Computed values

DFT (r2SCAN) run on hexagonal La2O3 (P-3m1) (remark: without LO-TO splitting) finished: top zone-centre optical mode = 441 cm^-1 [observed: highest zone-centre phonon = 408 cm⁻¹ (single crystal, Raman spectroscopy)]
DFT (r2SCAN) run on PbSr2 (Pnma) finished: calculated density = 5.41 g/cm3, formation energy ΔE_cp relative to the most competing phases = -77 meV atom⁻¹, energy of cohesion = 2.85 eV per atom
r2SCAN+rVV10 run on WTaZnN3 (R3m) finished: calculated density = 12.39 g/cm3, formation energy ΔE_cp relative to the most competing phases = 29 meV atom⁻¹, energy of cohesion = 6.23 eV per atom, density of states at the Fermi level = 0.03 per eV per atom
DFT (r2SCAN) run on YbLa4Si3O13(10-10) surface (P6_3) finished: surface energy = 1.49 J m⁻²
r2SCAN+rVV10 run on wurtzite ZnS (P63mc) finished: magnetic moment per atom = 0.00 μB per atom
DFT (r2SCAN) run on GeSi5 (Pbam) finished: modulus of rigidity = 61 GPa, modulus of elasticity in tension = 148 GPa
r2SCAN+U run on V2Si4O11 (P1) finished: modulus of rigidity = 48 GPa, modulus of elasticity in tension = 117 GPa
DFT-PBEsol run on MoZnSrBaO6 (F-43m) finished: calculated density = 6.30 g/cm3, formation energy ΔE_cp relative to the most competing phases = 13 meV atom⁻¹
r2SCAN's bands fitted to HSE06's (with spin-orbit coupling) run on BaLaThCu3Sb4 (P1) finished: electronic band gap used (HSE06 hybrid functional, spin-orbit effects included) = 0.40 eV
hybrid DFT (HSE06) run on CrNdB4 (Cmmm), temperature: 300 finished: 4-phonon scattering normalised by total scattering for heat-transporting modes at 300 K (phonon Boltzmann equation, HSE06 hybrid DFT) = 1.1 %, phonon mean-free-path at a normalised accumulated thermal conductivity of 0.5 at 300 K (Peierls–Boltzmann equation, HSE06) = 259.9 nm, Δκ_L/κ_L from natural to isotopically pure composition (HSE06, 300 K) = 13.0 %
r2SCAN+rVV10 run on TbTlTe2 (R-3m) finished: volume = 34.3 Å^3/atom
DFT (r2SCAN) run on NdCrOSe2 (C2/m), (40-1) surface (remark: perhaps lowered by a distortion) finished: surface energy = 1.08 J m⁻²